Simulation summary

PBE gives CrSrHO2 [P3_121] a calculated minimum direct energy gap of 0.99 eV.
HSEsol gives Cd2CaAsP [P2/m] a calculated minimum direct energy gap of 1.27 eV, a ρ of 5.44 g/cm^3 and an energy above the convex hull of competing phases of 4 meV atom⁻¹.
r2SCAN+U+rVV10 predicts that the mercury manganese iodide Hg2MnI6 [P2/c] has a calculated minimum direct energy gap of 1.77 eV.
HSE06 gives SmSF [P4/nmm] (remark: 4f levels left out) a calculated minimum direct energy gap of 2.06 eV. As measured, it has a band gap of 2.53 eV (optical absorption edge).
HSE06 gives Cu2ZnTiS4 [I-4] a calculated minimum direct energy gap of 2.19 eV.
HSE06 predicts that the magnesium hafnium oxide MgHf2O5 [Imm2] has a calculated minimum direct energy gap of 5.40 eV, a ρ of 8.22 g/cm^3 and an energy above the convex hull of competing phases of 123 meV atom⁻¹.
r2SCAN+rVV10 gives NiN2H6Br2 [Cm] a calculated minimum direct energy gap of 2.06 eV.
PBE predicts that the thallium silver selenide TlAgSe [Pnma] has a calculated minimum direct energy gap of 0.60 eV.
HSE06 predicts that Li2ZnB2O5 [Cmc2_1] has a calculated minimum direct energy gap of 5.34 eV.
HSE06 gives Tl2PtSe2 [Pbam] a calculated minimum direct energy gap of 1.22 eV.
r2SCAN+U predicts that Ca2CoZr2O7 [C2/c] has a calculated minimum direct energy gap of 2.66 eV.
r2SCAN predicts that the potassium silver scandium selenide KAgSc2Se4 [Imma] has a calculated minimum direct energy gap of 1.60 eV.